r2SCAN run on CaZn2Al2Se6 (#1) (remark: without LO-TO splitting) finished: highest-frequency Γ mode without LO–TO splitting = 380 1/cm
r2SCAN run on Al3P2As (#156), +1.5% biaxial strain in the (0001) plane finished: ε_⊥ (normal to the (0001) plane) = -0.724 %
r2SCAN run on Mg2CdZnTe4 (Cm) (remark: without LO-TO splitting) finished: highest-frequency Γ mode without LO–TO splitting = 266 1/cm
PBEsol run on Sr5MgSe4S2 (C2/m) (remark: doubtful) finished: m_e* = 0.39 m0
PET-OMAD-S (machine-learned potential) run on Mg3ZnO4 (#12), +1.5% biaxial strain in the (100) plane finished: average volume per atom = 10 A^3/atom
r2SCAN run on K4NaLi3S2Se2 (#42) finished: m_e* = 0.32 m0
r2SCAN run on rocksalt gallium monotelluride (remark: without LO-TO splitting) finished: highest-frequency Γ mode without LO–TO splitting = 69 1/cm [experimental value: GaTe (C2/m): highest zone-centre phonon 284 cm⁻¹ (Raman scattering)]
r2SCAN+rVV10 run on HfSnS4 (#15) finished: m_e* = 0.60 m0
r2SCAN+rVV10+SOC run on SnMoS2Se2 (P-6m2), on the lattice of TiMoS2Se2 finished: computed VBM–CBM gap = 0.3 eV
WC run on In2AlSb3 (#8) finished: electronic DOS in a window of about ±0.2 eV centered on the Fermi energy = 0.409 states/eV per atom
HSE06 run on SnSi6C (#6), -2.25% biaxial strain in the (100) plane finished: computed VBM–CBM gap = 0.0 eV
LDA run on V2O (#164) finished: electronic DOS in a window of about ±0.2 eV centered on the Fermi energy = 0.678 states/eV per atom, ⟨v_F⟩ = 2.599 10⁵ m/s